FeNiI₄ in C2/m | vdW-DF-cx | N(E) within ~0.2 eV of EF 0.880 states/eV per atom | electron spin polarization in an energy window around EF -84.85 % | largest on-site spin moment 3.498 μB
titanium tetrabromide (TiBr₄) in C2/c | PET-MAD-S 1.6+D3(BJ) (machine-learned potential) | mean atomic volume 29.5 Å³/atom [observed: TiBr4 (Pa-3): volume 35.67 Å³/atom (diffraction)]
Ca₃AsSb in Pmm2 | vdW-DF-cx (remark: doubtful) | average electron effective mass 0.88 m0
Co3NiC2 in Pm, +2.4% biaxial strain in the (001) plane | SCAN | N(E) within ~0.2 eV of EF 0.586 states/eV per atom